{"formula": "Nb2SrO6", "sg": "C2/m", "case": "calculated at 300 K", "xc": "r2SCAN", "median heat-carrier MFP [nm]": 27, "median v_g (heat carriers) [km/s]": 2.9, "thermal-conductivity-weighted median phonon lifetime [ps]": 8.3}
{"formula": "rhombohedral Ni3Se2", "xc": "r2SCAN", "rms displacement of Ni along c at 298 K [angstrom]": 0.077, "rms displacement of Ni perpendicular to c at 298 K [angstrom]": 0.079, "rms displacement of Se along c at 298 K [angstrom]": 0.073, "rms displacement of Se perpendicular to c at 298 K [angstrom]": 0.073}
{"formula": "AgFeCr4Se8", "sg": "F-43m", "case": "at 300 K", "xc": "r2SCAN", "third-order force as a percentage of the second-order force for classical thermal displacements": 18, "percent of heat-carrying phonon scattering due to four-phonon processes": 7, "percentage contribution of tunneling to thermal conductivity": 3}
{"formula": "ErRbO2", "sg": "R-3m", "case": "free carriers (electrons)", "xc": "r2SCAN with spin–orbit coupling", "Seebeck coefficient at 600 K and a carrier concentration of 1e+18 cm⁻³ [μV K⁻¹]": -617, "Seebeck coefficient at 600 K and a carrier concentration of 1e+19 cm⁻³ [μV K⁻¹]": -419, "Seebeck coefficient at 600 K and a carrier concentration of 1e+20 cm⁻³ [μV K⁻¹]": -227, "Seebeck coefficient at 600 K and a carrier concentration of 1e+21 cm⁻³ [μV K⁻¹]": -77}
{"formula": "Pd3P2Se6S2", "sg": "P-3m1", "case": "at 300 K", "xc": "r2SCAN+rVV10", "median heat-carrier MFP [nm]": 38, "median v_g (heat carriers) [km/s]": 1.4, "thermal-conductivity-weighted median phonon lifetime [ps]": 22}
{"formula": "AgPt5P", "sg": "P4/mmm", "xc": "r2SCAN", "remark": "has imaginary modes", "minimum phonon frequency (negative if imaginary) [cm⁻¹]": -18, "largest phonon frequency in the Brillouin zone [cm⁻¹]": 325}
{"formula": "NaCl-type PrN", "case": "free carriers (electrons)", "xc": "r2SCAN with spin–orbit coupling", "remark": "The undoped crystal's own electrons and holes change the coefficient by 10 μV/K or more up to 10¹⁹ per cm³ at 300 K, up to 10¹⁹ at 600 K and up to 10²⁰ at 900 K, and the second set's often at heavier doping and lower temperature too. Those values hang on the gap, and on giving electrons and holes the same relaxation time. r2SCAN usually makes a gap too narrow. In the DFT code and without spin-orbit coupling, HSE06 gives these bands a gap of 0.54 eV", "maximum power factor per unit relaxation time (PF/τ) for Seebeck magnitudes ≥ 100 μV/K at 600 K [×10¹⁰ W/(m K² s)]": 18, "maximum power factor per unit relaxation time (PF/τ) for Seebeck magnitudes ≥ 100 μV/K at 900 K [×10¹⁰ W/(m K² s)]": 33}
{"formula": "CdAlSbTe", "sg": "R3m", "case": "electrons", "xc": "HSE06 with spin–orbit coupling", "Seebeck coefficient at 900 K and a carrier concentration of 1e+18 cm⁻³ [μV K⁻¹]": -480, "Seebeck coefficient at 900 K and a carrier concentration of 1e+19 cm⁻³ [μV K⁻¹]": -309, "Seebeck coefficient at 900 K and a carrier concentration of 1e+20 cm⁻³ [μV K⁻¹]": -205}
{"formula": "VSnMg2O6", "sg": "P1", "xc": "r2SCAN+U and HSE06", "highest polar LO phonon frequency [cm⁻¹]": 818}
{"formula": "Cs2NaAl3F12", "sg": "R-3m", "case": "holes", "xc": "r2SCAN with spin–orbit coupling", "remark": "The holes are so heavy that they may hop rather than move in bands, which the calculation assumes", "Seebeck coefficient at 600 K and a carrier concentration of 1e+18 cm⁻³ [μV K⁻¹]": 876, "Seebeck coefficient at 600 K and a carrier concentration of 1e+19 cm⁻³ [μV K⁻¹]": 678, "Seebeck coefficient at 600 K and a carrier concentration of 1e+20 cm⁻³ [μV K⁻¹]": 479, "Seebeck coefficient at 600 K and a carrier concentration of 1e+21 cm⁻³ [μV K⁻¹]": 280}
{"formula": "KC3O4N3", "sg": "C2/m", "case": "p-type transport", "xc": "r2SCAN with spin–orbit coupling", "remark": "The undoped crystal's own electrons and holes change the coefficient by 10 μV/K or more up to 10¹⁸ per cm³ at 900 K, and the second set's often at heavier doping and lower temperature too. Those values hang on the gap, and on giving electrons and holes the same relaxation time. r2SCAN usually makes a gap too narrow. HSE06 gives these bands a gap of 1.61 eV", "highest power factor normalised by the relaxation time at 300 K [×10¹⁰ W/(m K² s)]": 4.6, "highest power factor normalised by the relaxation time at 600 K [×10¹⁰ W/(m K² s)]": 11, "highest power factor normalised by the relaxation time at 900 K [×10¹⁰ W/(m K² s)]": 15}
{"formula": "CdKSb", "sg": "P4/nmm", "case": "p-type transport", "xc": "HSE06 with spin–orbit coupling", "highest power factor normalised by the relaxation time at 300 K [×10¹⁰ W/(m K² s)]": 6.1, "highest power factor normalised by the relaxation time at 600 K [×10¹⁰ W/(m K² s)]": 16, "highest power factor normalised by the relaxation time at 900 K [×10¹⁰ W/(m K² s)]": 31}
{"formula": "LaBaLiTe3", "sg": "Cmcm", "xc": "r2SCAN+rVV10", "remark": "has imaginary modes; without LO-TO splitting", "maximum zone-center phonon frequency (no LO-TO splitting) [cm⁻¹]": 334}
{"formula": "AgGeIrO6", "sg": "C2/c", "xc": "HSE06", "optical permittivity ε_opt": 9.68, "refractive index (RI)": 3.11, "refractive index anisotropy (Δn)": 0.260, "electronic zero-frequency reflectivity R(0)": 0.264, "electronic polarizability [Å³ per formula unit]": 18.4}
{"formula": "CuC4ONH7Cl", "sg": "C2/m", "case": "p-type transport", "xc": "HSE06 with spin–orbit coupling", "remark": "The holes are so heavy that they may hop rather than move in bands, which the calculation assumes", "Seebeck coefficient at 900 K and a carrier concentration of 1e+18 cm⁻³ [μV K⁻¹]": 786, "Seebeck coefficient at 900 K and a carrier concentration of 1e+19 cm⁻³ [μV K⁻¹]": 587, "Seebeck coefficient at 900 K and a carrier concentration of 1e+20 cm⁻³ [μV K⁻¹]": 388, "Seebeck coefficient at 900 K and a carrier concentration of 1e+21 cm⁻³ [μV K⁻¹]": 182}
{"formula": "Sr7HfB6O18", "sg": "R-3", "xc": "r2SCAN", "average second-order on-site IFC of Sr atoms [N/m]": 112, "average second-order on-site IFC of Hf atoms [N/m]": 427, "average second-order on-site IFC of B atoms [N/m]": 620, "average second-order on-site IFC of O atoms [N/m]": 302}
{"formula": "ordered Mg2Sn0.5Ge0.5", "sg": "R-3m", "case": "free carriers (electrons)", "xc": "r2SCAN with spin–orbit coupling", "remark": "The undoped crystal's own electrons and holes change the coefficient by 10 μV/K or more up to 10¹⁹ per cm³ at 300 K, up to 10¹⁹ at 600 K and up to 10²⁰ at 900 K, and the second set's often at heavier doping and lower temperature too. Those values hang on the gap, and on giving electrons and holes the same relaxation time. r2SCAN usually makes a gap too narrow. HSE06 gives these bands a gap of 0.13 eV", "maximum power factor per unit relaxation time (PF/τ) for Seebeck magnitudes ≥ 100 μV/K at 300 K [×10¹⁰ W/(m K² s)]": 9.3, "maximum power factor per unit relaxation time (PF/τ) for Seebeck magnitudes ≥ 100 μV/K at 600 K [×10¹⁰ W/(m K² s)]": 57}
{"formula": "Bi2S3O12", "sg": "R-3", "case": "p-type transport", "xc": "HSE06 with spin–orbit coupling", "remark": "The holes are so heavy that they may hop rather than move in bands, which the calculation assumes", "highest power factor normalised by the relaxation time at 300 K [×10¹⁰ W/(m K² s)]": 8.8, "highest power factor normalised by the relaxation time at 600 K [×10¹⁰ W/(m K² s)]": 9.2, "highest power factor normalised by the relaxation time at 900 K [×10¹⁰ W/(m K² s)]": 10}
{"formula": "TaScO4", "sg": "Pnc2", "xc": "r2SCAN", "Frohlich constant for electrons": 2.90, "electron polaron binding energy E_p [meV]": 255, "electron effective mass including polaronic renormalisation [m0]": 3.2, "Fröhlich α (holes)": 4.77, "hole polaron binding energy [meV]": 432, "mean LO phonon frequency ω_LO [meV]": 84}
{"formula": "Ta3SBr7", "sg": "Cm", "case": "p-type transport", "xc": "r2SCAN with spin–orbit coupling", "remark": "The undoped crystal's own electrons and holes change the coefficient by 10 μV/K or more up to 10¹⁸ per cm³ at 600 K and up to 10¹⁹ at 900 K, and the second set's often at heavier doping and lower temperature too. Those values, of which some even have their sign reversed, hang on the gap, and on giving electrons and holes the same relaxation time. r2SCAN usually makes a gap too narrow. HSE06 gives these bands a gap of 1.58 eV; The holes are so heavy that they may hop rather than move in bands, which the calculation assumes", "Seebeck coefficient at 900 K and a carrier concentration of 1e+18 cm⁻³ [μV K⁻¹]": -257, "Seebeck coefficient at 900 K and a carrier concentration of 1e+19 cm⁻³ [μV K⁻¹]": 274, "Seebeck coefficient at 900 K and a carrier concentration of 1e+20 cm⁻³ [μV K⁻¹]": 394, "Seebeck coefficient at 900 K and a carrier concentration of 1e+21 cm⁻³ [μV K⁻¹]": 196}
{"formula": "Sr3NF3", "sg": "Pm-3m", "case": "calculated at 300 K", "xc": "r2SCAN", "lattice thermal conductivity [W/m-K]": 5.5, "isotopically pure lattice thermal conductivity [W/m-K]": 5.5, "lattice thermal conductivity including grain-boundary scattering (100 nm grains) [W/m-K]": 3.5, "lattice heat diffusivity [mm²/s]": 2.8, "ρc_v [MJ/(m³ K)]": 1.96, "specific-heat-weighted anharmonic phonon linewidth in percent of frequency": 5.2}
{"formula": "HfMnSb2O8", "sg": "Cmmm", "case": "calculated at 600 K", "xc": "r2SCAN+U", "intragrain lattice thermal conductivity along a for a grain size of 100 nm [W/m-K]": 7.1, "lattice thermal conductivity along the b axis within a single 100 nm grain [W/m-K]": 4.8, "lattice thermal conductivity κ_L of an individual 100 nm crystallite along the c axis [W/m-K]": 7.2}
{"formula": "Ga2SbP", "sg": "P-4m2", "xc": "HSE06 with spin–orbit coupling", "ratio of a-axis electrical conductivity to relaxation time at 600 K without doping [×10¹⁸ per Ω m s]": 0.0028, "ratio of a-axis electrical conductivity to relaxation time at 900 K without doping [×10¹⁸ per Ω m s]": 0.057, "σ_cc/τ at zero doping and T = 600 K [×10¹⁸ per Ω m s]": 0.0021, "σ_cc/τ at zero doping and T = 900 K [×10¹⁸ per Ω m s]": 0.043}
{"formula": "VLi3O4", "sg": "Pmn21", "measured": "static permittivity 6.65 (powder, microwave dielectric measurement)", "xc": "r2SCAN", "static relative permittivity": 6.5}